Calculated properties

## In2CdF4 (I4/mmm)
vdW-DF-cx results
elastic constant C13: 14.21 GPa
elastic constant C33: 34.51 GPa
elastic constant C44: 19.67 GPa
Poisson's ratio (Hill average): 0.235

## delta′-NbN (P63/mmc), at 10 GPa
DFT (r2SCAN) results
elastic constant C13: 197.7 GPa
elastic constant C33: 727.3 GPa
elastic constant C44: 235.5 GPa
Poisson's ratio (Hill average): 0.245
longitudinal speed of sound in a polycrystal: 8.932 km/s
transverse speed of sound in a polycrystal: 5.188 km/s
lab value: NbN (hexagonal epsilon-NbN, P63/mmc) at ambient pressure: Poisson's ratio 0.272 (ceramic, 300 K, ultrasonic interferometry), longitudinal speed of sound 8.77 km/s (ceramic, 300 K, ultrasonic interferometry), transverse speed of sound 4.91 km/s (ceramic, 300 K, ultrasonic interferometry)

## Ag10CoNi (I4/mmm)
DFT-PBEsol results
elastic constant C13: 118.4 GPa
elastic constant C33: 149.5 GPa
elastic constant C44: 63.45 GPa
largest spin moment on one atom: 1.718 μB
Poisson's ratio (Hill average): 0.361
longitudinal speed of sound in a polycrystal: 4.141 km/s

## Al2SnS (I-42d)
DFT-PBEsol results
elastic constant C13: 43.53 GPa
elastic constant C33: 81.15 GPa
elastic constant C44: 33.07 GPa
Poisson's ratio (Hill average): 0.305
longitudinal speed of sound in a polycrystal: 5.060 km/s
transverse speed of sound in a polycrystal: 2.679 km/s

## Ba2Ag2SeTeCl2 (P4mm)
HISS+SOC results
elastic constant C13: 27.19 GPa
elastic constant C33: 46.67 GPa
elastic constant C44: 19.27 GPa
Poisson's ratio (Hill average): 0.298
longitudinal speed of sound in a polycrystal: 3.239 km/s
transverse speed of sound in a polycrystal: 1.738 km/s

## WRu2Co (P4/mmm)
DFT-PBEsol results
elastic constant C13: 264.0 GPa
elastic constant C33: 469.5 GPa
elastic constant C44: 235.4 GPa
Drude plasma energy (mean over directions): 5.859 eV
Drude plasma energy (in the basal plane): 5.992 eV
Drude plasma energy (along c): 5.582 eV

## InAl3AsSb3 (R3m)
hybrid DFT (HSE06) results
elastic constant C13: 29.97 GPa
elastic constant C33: 110.1 GPa
elastic constant C44: 28.46 GPa
Poisson's ratio (Hill average): 0.262
Vickers hardness (empirical estimate): 4.835 GPa
longitudinal speed of sound in a polycrystal: 4.667 km/s

## KLiCdS2 (P3m1)
DFT-PBEsol results
elastic constant C13: 21.03 GPa
elastic constant C33: 58.43 GPa
elastic constant C44: 21.54 GPa
Poisson's ratio (Hill average): 0.261
longitudinal speed of sound in a polycrystal: 4.440 km/s
transverse speed of sound in a polycrystal: 2.526 km/s

## Mg2Cd2S3Se (R3m)
DFT-PBEsol results
elastic constant C13: 38.98 GPa
elastic constant C33: 88.86 GPa
elastic constant C44: 14.29 GPa
Poisson's ratio (Hill average): 0.363
longitudinal speed of sound in a polycrystal: 4.543 km/s
transverse speed of sound in a polycrystal: 2.104 km/s

## Sc2SeTe (R-3m)
hybrid DFT (HSE06) results
elastic constant C13: 54.37 GPa
elastic constant C33: 131.6 GPa
elastic constant C44: 56.23 GPa
Poisson's ratio (Hill average): 0.317
longitudinal speed of sound in a polycrystal: 4.726 km/s
transverse speed of sound in a polycrystal: 2.446 km/s

## RbMgBi (P4/nmm)
DFT-PBEsol results
elastic constant C13: 11.51 GPa
elastic constant C33: 28.01 GPa
elastic constant C44: 9.21 GPa
Poisson's ratio (Hill average): 0.237
longitudinal speed of sound in a polycrystal: 2.706 km/s
transverse speed of sound in a polycrystal: 1.588 km/s

## YBiO2I2 (P4mm)
HSE06+D3(BJ) results
elastic constant C13: 19.07 GPa
elastic constant C33: 39.07 GPa
elastic constant C44: 19.42 GPa
Poisson's ratio (Hill average): 0.223

## V2Mo (P-3m1)
DFT-PBEsol results
elastic constant C13: 189.9 GPa
elastic constant C33: 285.3 GPa
elastic constant C44: 81.45 GPa
Drude plasma energy (mean over directions): 6.257 eV
Drude plasma energy (in the basal plane): 6.374 eV
Drude plasma energy (along c): 6.016 eV

## CdAlSbS (R3m)
DFT (r2SCAN) results
elastic constant C13: 33.26 GPa
elastic constant C33: 106.2 GPa
elastic constant C44: 20.98 GPa
Poisson's ratio (Hill average): 0.304
longitudinal speed of sound in a polycrystal: 4.477 km/s
transverse speed of sound in a polycrystal: 2.375 km/s

## BeCu2I4 (I-42m)
GFN1-xTB (tight binding) results
elastic constant C13: 22.17 GPa
elastic constant C33: 45.36 GPa
elastic constant C44: 20.06 GPa
Poisson's ratio (Hill average): 0.270
longitudinal speed of sound in a polycrystal: 3.008 km/s
transverse speed of sound in a polycrystal: 1.688 km/s

## LiAgSc2S4 (I-4)
DFT-PBEsol results
elastic constant C13: 45.65 GPa
elastic constant C33: 61.74 GPa
elastic constant C44: 13.35 GPa
Poisson's ratio (Hill average): 0.407
longitudinal speed of sound in a polycrystal: 4.474 km/s
transverse speed of sound in a polycrystal: 1.774 km/s